Computed values

crystal & symmetry & functional & volume [Å³ per atom] & measured \\
\hline
B2 ScAg & Pm-3m, cubic & vdW-DF-cx & 19.4 & volume 19.86 Å³/atom (diffraction) \\
Cs2ZnGe3Te8 & P2_12_12_1, orthorhombic & LAK & 40.2 & volume 35.86 Å³/atom (293 K, diffraction) \\
SrGa2O4 & P21/c & HSE06 & 14.5 & volume 14.42 Å³/atom (diffraction) \\
rock salt europium sulfide & - & HSE06 & 26.6 & volume 26.58 Å³/atom (diffraction) \\
olivine-type cadmium orthogermanate & - & PBEsol & 13.7 & volume 13.54 Å³/atom (diffraction) \\
ScCo2 & Fd-3m, cubic & PET-OMat (a learned potential that was trained on PBE), at its own relaxed structure and not DFT's & 13.6 & volume 13.63 Å³/atom (diffraction) \\
Ni2TiSn & Fm-3m & MACE-MPA-0 (a learned potential that was trained on PBE), at its own relaxed structure and not DFT's & 14.3 & volume 14.11 Å³/atom (diffraction) \\
PtS & P42/mmc & RPBE & 19.5 & volume 18.36 Å³/atom (diffraction) \\
Ba3Ho2P4S16 & Pbcn, orthorhombic & optB88-vdW & 24.8 & volume 24.58 Å³/atom (293 K, diffraction) \\
Ag6Mo10O33 & P-1, triclinic & r2SCANh & 13.3 & volume 13.71 Å³/atom (diffraction) \\
Cs2SnP2Se6 & P21/c & BLYP & 41.1 & volume 32.97 Å³/atom (293 K, diffraction) \\
InF3 & R-3c & r2SCAN0 & 15.3 & volume 15.19 Å³/atom (diffraction) \\